First-principles data

When Na3CrF6 (P-31c) is calculated with DFT-r2SCAN, the density is 2.914 g/cm³, the mean distance to the nearest neighbour is 2.016 Å, the lattice constant a is 5.564 Å, the lattice constant c is 9.987 Å and the mean distance from the F site to its first shell of neighbours is 1.912 Å. When the titanium palladium germanide TiPdGe (P-62m) (+2.4% uniaxial deformation along [0001]) is calculated with DFT-r2SCAN, the lattice constant a is 6.538 Å, the lattice constant c is 3.805 Å, the density is 8.025 g/cm³, the mean distance to the nearest neighbour is 2.556 Å, the shortest distance from Ti to its first shell of neighbours is 2.713 Å and the longest distance from Ti to its first shell of neighbours is 3.041 Å. When unstrained TiPdGe (P-62m) is measured, a = 6.603, c = 3.7 Å (293 K, diffraction). When the lead zinc oxide PbZn2O3 (Immm) is calculated with DFT-HSE06, the calculated band gap is 2.7 eV. We ran DFT-r2SCAN on the cadmium mercury oxide Cd5HgO6 (C2/m) and found that its reflectance at 589 nm is 21.71 %, its refractive index at 589 nm is 2.646, its extinction coefficient at 589 nm is 0.475, its refractive index at 193 nm is 1.918 and its extinction coefficient at 193 nm is 1.048.